Calculated properties

r2SCAN+rVV10 gives Ca3Al2N4 (C2/c) a mean atomic volume of 13.1 Å^3/atom. Experimentally, it has a volume of 13.42 Å³/atom (293 K, diffraction).

r²SCAN predicts that NiGe8Si56 (P-43m) (no spin) has a mean atomic volume of 20.1 Å^3/atom.

HSE06+D3 predicts that CuAlSiTe4 (I-4) has a mean atomic volume of 27.2 Å^3/atom.

r²SCAN gives YGa3 (P63/mmc) a mean atomic volume of 19.2 Å^3/atom.

r²SCAN gives DyNiSn (Pnma) a mean atomic volume of 20.1 Å^3/atom. When DyNiSn (Pnma) is measured, the volume is 20.26 Å³/atom (diffraction).

r²SCAN predicts that the Ho-Cu-Al compound HoCuAl (P-62m, No. 189) has a mean atomic volume of 18.6 Å^3/atom.

r²SCAN gives sodium copper zirconium selenide (NaCuZrSe<sub>3</sub>) (Cmcm, No. 63) (spin-paired calculation) a mean atomic volume of 22.1 Å^3/atom.

r²SCAN gives the Hf-Ti-Ir compound HfTiIr (Imma, No. 74) a mean atomic volume of 17.2 Å^3/atom.

HSEsol predicts that lead zinc telluride (Pb<sub>15</sub>ZnTe<sub>16</sub>) (R3m, No. 160) has a mean atomic volume of 33.2 Å^3/atom.

r²SCAN gives the Sc-Co-Al compound ScCoAl (Amm2, No. 38) a mean atomic volume of 15.6 Å^3/atom.

r²SCAN predicts that potassium lead oxide (K<sub>2</sub>PbO<sub>3</sub>) (P6<sub>3</sub>/mcm, No. 193) has a mean atomic volume of 16.2 Å^3/atom. In the lab, it shows a volume of 15.87 Å³/atom (diffraction).

r2SCAN+U gives copper vanadium oxide (Cu<sub>3</sub>VO<sub>6</sub>) (Cmc2<sub>1</sub>, No. 36) a mean atomic volume of 12.5 Å^3/atom.

r²SCAN predicts that nickel copper silicide (Ni<sub>2</sub>CuSi<sub>4</sub>) (R-3m, No. 166) has a mean atomic volume of 13.1 Å^3/atom.

HSE06+D3 predicts that potassium yttrium cadmium selenide (KYCdSe<sub>3</sub>) (Cmcm, No. 63) has a mean atomic volume of 26.9 Å^3/atom.

r²SCAN predicts that LuWO4 (P2/c) has a mean atomic volume of 11.8 Å^3/atom.

r²SCAN predicts that HgZnGe<sub>2</sub>As<sub>4</sub> (I-4, No. 82) has a mean atomic volume of 23.9 Å^3/atom.